DFT results

formula; symmetry; case; theory; remark; result; experiment
hexagonal graphite (C); -; 2D slab, 1-layer-thick film; LDA; -; cleavage energy 0.17 J/m^2; -
Pt2Pd4GeSi2; Amm2; -; PBE; -; wavenumber of the lowest-lying optical phonon at the Brillouin zone centre (negative if imaginary) 44.85 1/cm; -
ordered In0.5Ga0.5Se; -; point defect Cd_In in a sheet, 11.1% Cd substitution; PBEsol; doubtful; work function φ 5.79 eV; -
Pb3Sn2S4Se; Cm; point defect Sb_Sn (next to 3 S and 3 Se), 1-in-6 replacement; PET-MAD-S 1.6 (machine-learned potential); -; substitutional energy 0.91 eV; -
NiS; Fm-3m; (001) surface plane, 11.6 Å slab; PBE; -; specific surface energy 0.46 J/m^2; -
Au; -; -; PBEsol; -; atomic volume 17.3 Å³/atom; volume 16.96 Å³/atom (diffraction)
In5AlAsNSb4; Pm; -; r2SCAN+D3(BJ); doubtful: it includes the strain energy of another functional's geometry; E_form -0.11 eV per atom; -
CrFeTe2; P-3m1; (10-10) surface plane, 6.9 Å slab; PBEsol; -; specific surface energy 0.79 J/m^2; -
YGa2Sc9N12; C2/m; -; PBE; -; "harmonic mean of the directional hole effective masses 0.348 m_e; excess enthalpy over a mechanical mixture of Cmmm YSc3N4 and Cmmm GaSc3N4 11.75 meV/atom"; -
Sc3SbTe6; -; 2D slab; HSEsol; -; conduction band minimum below the vacuum level 4.88 eV; -
AuCu3Sn4; C2/m; (010) surface plane, 4.3 Å slab; LDA; doubtful: it includes the strain energy of another functional's geometry; specific surface energy 1.07 J/m^2; -
Mo2S2SeTe; P3m1; As substituting for Se, 1 in 4; PBE+D3(BJ); -; "cell parameter a 3.244 Å; c-axis lattice parameter 12.58 Å; average nearest-neighbor distance at the 3-coordinate dopant site 2.538 Å; ΔV_atom/V_atom -1.081 %"; -
In2CS; P3m1; (11-20) surface plane, 7.6 Å slab; PBE; -; ionization potential (IP) 4.90 eV; -
Ti2C; C2/m; point defect B_C, 1-in-12 replacement; PBE; -; D(E) averaged from about 0.4 eV below to about 0.4 eV above E_F 0.639 states/eV per atom; -
YTiGe; P4/nmm; (100) surface plane, 10.0 Å slab; LDA; doubtful: it includes the strain energy of another functional's geometry; specific surface energy 1.84 J/m^2; -
ordered Hf0.5Ti0.5O2; P2_1/m; neutral point defect v_Ti, 24-atom simulation cell, with respect to the elemental phases; MACE-MPA-0 (machine-learned potential); -; E_form 11.51 eV; -
Ni3Au2Ag3Sn4; P2/m; -; PW91; doubtful: it includes the strain energy of another functional's geometry; E_form -0.03 eV per atom; -
rutile SnO2; P4_2/mnm; (001) surface plane, 6.5 Å slab; PBE; -; conduction band minimum below the vacuum level 6.18 eV; SnO2 (P42/mnm): electron affinity 4.8 eV
hexagonal Sc3In; -; neutral point defect Sc_i, In-rich limit, 24-atom supercell; PBE; -; E_form 3.23 eV; -
Si3CGe2; P3m1; neutral point defect v_C, calculated in a cell of 24 atoms; PBEsol; -; D(E) averaged from about 0.4 eV below to about 0.4 eV above E_F 0.207 states/eV per atom; -
ordered Ga0.5Al0.5Sb; Pmc2_1; (010) surface plane, 15.2 Å slab; PBE+D3(BJ); -; ionization potential (IP) 4.49 eV; -
MoSe2; -; sheet; HSEsol; -; conduction band minimum below the vacuum level 3.69 eV; -
NbZn3; -; thin (111)-oriented layer, thickness ≈ 9 Å, Cd substituted for the outermost Zn; PBE; -; "⟨d_NN⟩ 2.681 Å; out-of-plane distance between the outermost atoms 8.168 Å; distance from a substituted site to the nearest host atom in the film 2.984 Å"; -
Cs2PdF6; Fm-3m; -; PBEsol; -; "cell parameter a 8.941 Å; volumetric mass density 4.519 g/cm3; ⟨d_NN⟩ 2.200 Å; shortest interatomic contact 1.921 Å"; a = 9.01 Å (cubic)